Formula  Symmetry  Case  Method  Remark  Result  observed
Ni₃Co  P4/mmm  -  DFT-PBEsol  -  total magnetic moment per atom 0.88 Bohr magnetons per atom  Ni3Co (alloy, Fm-3m): saturation moment per atom = 0.9625 μB (magnetic induction)
FeNa₂GeS₄  I4̄  -  mBEEF  -  largest atomic spin magnetic moment 3.426 μ_B  -
InPt₂Ti₂  -  thin film exposing the (100) face, about 7 Å thick (on the ordered crystal's own axes)  DFT-r2SCAN  -  DOS within ~0.2 eV of E_F 0.939 states/eV per atom  -
SnZr₃  Pm3̄m  indium substitutional on tin, 1 in 8  r2SCAN+SOC  -  DOS within ~0.4 eV of E_F 1.111 states/eV per atom  -
(010)-oriented LaSeO₃F surface  P2₁/m  14.7 Å film  DFT-HSE06  doubtful: the cells may differ in a second way, such as a distortion that only some of them made, so their differences needn't come from the stated change  surface formation energy 0.36 J/m²  -
2H-copper(I) aluminate  P6₃/mmc  titanium substitutional on aluminum, 1 in 18  DFT-r2SCAN  -  cell length a 2.859 Å; lattice constant c 11.30 Å; mean dopant-site bond length (CN = 6) 2.017 Å; volumetric strain based on volume per atom 1.068 %  -
(100)-oriented ScBa₂O₄ surface  I4/mmm  8.3 Å film  DFT-r2SCAN  -  DOS within ~0.2 eV of E_F 1.078 states/eV per atom  -
digallium pentatelluride (Ga₂Te₅)  I4/m  (101) facet, 15.4 Å film  rSCAN  -  CBM depth below vacuum 4.32 eV  -
rocksalt gallium(III) nitride  -  chromium substitutional on gallium, 1 in 27  DD-r2SCANH  -  theoretical largest eigenvalue gap in the neighborhood of the Fermi level 2.377 eV; theoretical ε(lowest unoccupied) − ε(highest occupied) 2.377 eV; net spin magnetisation per cell 3 μ_B; largest atomic spin magnetic moment 2.686 μ_B  undoped GaN (2H, P63mc): band gap = 3.39 eV (300 K)
CdBr2  R-3m  sheet, 1 layer  HSE12s  -  theoretical energy gap 4.67 eV  -
InPt₄Hf  P2₁/m  iridium substitutional on platinum (next to 3 Hf, 1 In and 8 Pt), 1 in 16  DFT-PBEsol  -  energy of substitution 0.78 eV  -
K2NiF4-type ZrBa₂O₄  -  germanium substitutional on oxygen (next to 1 Zr), 1 in 20  r2SCAN+rVV10  -  net spin magnetisation per cell 2 μ_B; largest atomic spin magnetic moment 0.881 μ_B  -
breyite (monocalcium silicate)  P1̄  hydrogen substitutional on oxygen (site 1 of 9), 1 in 36  SevenNet-l3i5 (machine-learned potential)  -  energy of substitution 5.04 eV  -
(100)-oriented Ga₃Ti₂ surface  P4/m  21.7 Å film  DFT-HSE06  -  DOS within ~0.2 eV of E_F 0.382 states/eV per atom  -
PdCu4Zn5  -  (110) film, about 8 Å thick, with Mg for the outermost Zn  DFT-HSE06  doubtful  DOS within ~0.2 eV of E_F 0.304 states/eV per atom  -
(010)-oriented In₂Te surface  Cmcm  19.4 Å film  r2SCAN+SOC  doubtful  work function φ 4.47 eV  -
Ca4IrCu  C2/c  (001) surface, 10.6 Å film  DFT-PBEsol  -  work function φ 2.75 eV  -
Pt₂SnTiSe₈  Cm  free-standing 2D crystal, 3 layers  rVV10  -  cleavage energy E_cl 0.42 J/m²  -
BaCoTe2O8  C2/m  -  DFT-HSE06  -  total magnetic moment per atom 0.25 Bohr magnetons per atom  -
ScInS2  R-3m  Pb substituting for In, 1 in 7  DFT-PBEsol  doubtful  energy of substitution 0.59 eV  -
MgScCo4B4  P4/mmm  neutral B vacancy (site 1 of 2), 40-atom cell  DFT-r2SCAN  doubtful: the average over energy may be far from the value at the Fermi level itself, and can even change the other way  DOS within ~0.4 eV of E_F 0.421 states/eV per atom  -
Zn₂Rh₂Mg  P4/mbm  -  r2SCAN+SOC  -  DOS within ~0.2 eV of E_F 0.318 states/eV per atom  -
(100)-oriented Cu₈Ti surface  I4/mmm  7.7 Å film  HSEsol  -  theoretical energy gap 0.00 eV  -
Y3Cu8Ga  Cm  -  DFT-PBEsol  -  DOS within ~0.4 eV of E_F 0.544 states/eV per atom  -